Simulation summary

As₂In₃Sb in Immm; HISS; theoretical energy gap 0.00 eV
cubic CsCdCl3 in Pm-3m; DFT (PBEsol); lowest Γ-point phonon frequency excluding acoustic modes (imaginary reported as negative) 48.86 cm⁻¹
Ti3Cu2Ga3 in P-62m; DFT (PBEsol); volume 14.7 Å³ per atom
C₃H₂₀Cl₂N₂O₅Pt in P1̄, at 1.5 GPa; MACE-MPA-0+D3(BJ) (machine-learned potential); volume 8.7 Å³ per atom [measured: C3H20Cl2N2O5Pt (P-1) at ambient pressure: volume 9.32 Å³/atom (150 K, diffraction)]